DFT results

- ordered Mg0.5Zn0.5S0.25Te0.75 (space group #8), (010) surface, 4.3 Å thick film: PBEsol ionization energy 5.82 eV
- Y3Sc2InN6, slab cut parallel to the (010) plane, ~7 Å slab cut parallel to {110} of the tetragonal parent structure, with Al occupying the outermost Y sites: AM05 ionization energy 4.51 eV
- ordered Na2Zn0.5Cd0.5S2 (space group #23), (001) surface, 16.3 Å thick film: HSE06@PBE ionization energy 5.56 eV
- ordered GaSe0.75S0.25 (space group #8), 2D sheet, 1 monolayer: r2SCAN+D3(BJ) (remark: doubtful) ionization energy 6.10 eV
- WS2 (space group #194), 2D sheet, 1 monolayer: rev-vdW-DF2 ionization energy 5.91 eV [experiment: WS2 (R3m): ionisation energy = 5.74 eV (film, 1 layer)]
- zinc blende HgTe, (110) surface, 6.9 Å thick film: LDA ionization energy 5.14 eV [experiment: HgTe (F-43m): ionisation energy = 5.5 eV (photoelectric threshold)]
- Ga2Al3NP4 (space group #8), (010) surface, 7.4 Å thick film: HSE06@PBE ionization energy 6.05 eV
- ordered SnS1.5Se0.5 (space group #12), 2D sheet, 2 monolayers: HSE06@PBE ionization energy 6.77 eV